Simulation summary

monoclinic MgZn3O4 (Pm, #6) by PBEsol -> volume per atom 12 A^3/atom
LiSc (C2/m) by LDA -> volume per atom 20 A^3/atom
monoclinic TaNb3P2N2 (Pm, #6) by r2SCAN -> volume per atom 14 A^3/atom
M-type yttrium tantalate by PBE -> volume per atom 13 A^3/atom [measured: YTaO4 (P2/c): volume 12.25 Å³/atom (diffraction)]
cubic CrFeCoSi (F-43m, #216) by PBE (remark: doubtful) -> volume per atom 11 A^3/atom
orthorhombic CsCNS (Pnma, #62) by SevenNet-0 (machine-learned potential) -> volume per atom 28 A^3/atom [measured: volume 26.31 Å³/atom (diffraction)]
rhombohedral GST124 (R3m, #160) by LDA -> volume per atom 30 A^3/atom
PdPt2Co3O6 (C2/m) by SevenNet-0 (machine-learned potential) -> volume per atom 12 A^3/atom
cubic rubidium hexabromotellurate by PBE -> volume per atom 38 A^3/atom
tetragonal zirconia by PBEsol -> volume per atom 11 A^3/atom [measured: volume 11.13 Å³/atom (diffraction)]
orthorhombic FeTeS (Pmn21, #31) by SevenNet-l3i5 (machine-learned potential) -> volume per atom 17 A^3/atom
wurtzite MgS (P63mc) by MACE-MPA-0 (machine-learned potential) -> volume per atom 23 A^3/atom [measured: MgS (Fm-3m): volume 17.61 Å³/atom (diffraction)]
CsCl-type iron rhodium by PBEsol -> volume per atom 13 A^3/atom [measured: volume 13.41 Å³/atom (diffraction)]
tetragonal VNbO4 (I-4m2, #119) by PBE -> volume per atom 12 A^3/atom
monoclinic CoAgCu (P21/m, #11) by EAM (force field) -> volume per atom 14 A^3/atom
VWGe2Si2 (P4/mmm) by PET-OMAD-S (machine-learned potential) -> volume per atom 14 A^3/atom